MgGa2S4 (C2/c): theory against experiment

### Volume
| source | value | notes |
|---|---|---|
| BLYP | 22.99 Å³/atom | calculated |
| r²SCAN+rVV10 | 20.67 Å³/atom | calculated |
| HSE06+D3 | 20.06 Å³/atom | calculated |
| PBE0 | 21.22 Å³/atom | calculated |
| HSEsol | 20.56 Å³/atom | calculated |
| PBE+D3 | 20.58 Å³/atom | calculated |
| r²SCANh | 20.97 Å³/atom | calculated |
| GGA-PBE | 21.79 Å³/atom | calculated |
| r²SCAN | 21.06 Å³/atom | calculated |
| r²SCAN+D4 | 20.67 Å³/atom | calculated |
| HSE | 21.27 Å³/atom | calculated |
| GGA-PBEsol | 20.73 Å³/atom | calculated |
| RPBE | 22.83 Å³/atom | calculated |
| LDA | 19.91 Å³/atom | calculated |
| expt. | 20.81 Å³/atom | diffraction |